Simulation summary

MgCdZn3Te5 (space group Cm) | hybrid DFT (HSE06) | lattice parameter a 14.72 angstrom | lattice constant b 4.437 angstrom | lattice parameter c 10.92 angstrom | mass per unit volume 5.179 g cm⁻³ | mean nearest-neighbour (NN) spacing 2.694 angstrom | β (conventional cell) 119.2 deg
Mg2AgAlTe4 (space group I-42m), Sb substituting for Te (Sb_Te), 1 in every 20 substituted | DFT (r2SCAN) | lattice parameter a 6.439 angstrom | lattice parameter c 12.47 angstrom | doped-site bond distance d_avg, averaged over the 4 nearest neighbours 2.763 angstrom | relative change in volume per atom 0.123 %
AlBiS2 (space group P2/c) | DFT (r2SCAN) | lattice parameter a 8.429 angstrom | lattice constant b 3.518 angstrom | lattice parameter c 6.119 angstrom | mass per unit volume 5.654 g cm⁻³ | mean nearest-neighbour (NN) spacing 2.504 angstrom | β (conventional cell) 103.7 deg
Co6Ni7Cu (space group P3m1) | DFT (r2SCAN) | lattice parameter a 2.467 angstrom | lattice parameter c 28.31 angstrom
Pt3Ge4 (space group C2/m) | DFT-PBEsol | lattice parameter a 6.883 angstrom | lattice constant b 3.989 angstrom | lattice parameter c 9.194 angstrom | mass per unit volume 11.90 g cm⁻³ | mean nearest-neighbour (NN) spacing 2.538 angstrom | average distance d_avg from Pt to the 8 nearest atoms 2.617 angstrom
UAu2 (space group P6/mmm) | DFT-PBEsol (remark: not the ground state) | lattice parameter a 4.791 angstrom | lattice parameter c 2.931 angstrom | mass per unit volume 18.01 g cm⁻³ | mean nearest-neighbour (NN) spacing 2.821 angstrom | shortest interatomic contact 2.766 angstrom [measured: a = 4.756, c = 3.11 Å (diffraction)]
Cr3Si-type Nb3Si, Bi substituting for Si (Bi_Si), doped with 6.25% bismuth | DFT (r2SCAN) | lattice parameter a 5.116 angstrom | doped-site bond distance d_avg, averaged over the 12 nearest neighbours 2.973 angstrom | relative change in volume per atom 1.040 %
Rh4ZnGe2 (space group P4/mmm), Cd substituting for Zn, 1 in 4 | DFT (r2SCAN) | lattice parameter a 4.163 angstrom | lattice parameter c 5.872 angstrom | doped-site bond distance d_avg, averaged over the 8 nearest neighbours 2.624 angstrom | relative change in volume per atom 1.664 %
tetragonal zinc orthotitanate, Co substituting for Zn (Co_Zn) (6-fold site), 1 in every 8 substituted | DFT (r2SCAN) | lattice parameter a 5.996 angstrom | lattice parameter c 8.371 angstrom | doped-site bond distance d_avg, averaged over the 6 nearest neighbours 2.095 angstrom | relative change in volume per atom -0.226 %
In4Al4P5Sb3 (space group Pm) | DFT (r2SCAN) | lattice parameter a 8.408 angstrom | lattice constant b 4.187 angstrom | lattice parameter c 12.50 angstrom
NaRhSe2 (space group R-3m) | DFT (r2SCAN) | lattice parameter a 3.779 angstrom | lattice parameter c 19.68 angstrom
HfSe2 (hafnium diselenide), Te substituting for Se (Te_Se) in a sheet, 1 in every 32 substituted | DFT (r2SCAN) | lattice parameter a 3.782 angstrom | thickness excluding van der Waals radii 3.453 angstrom | doped-site bond distance d_avg, averaged over the 3 nearest neighbours 2.895 angstrom | relative change in area per atom 0.369 %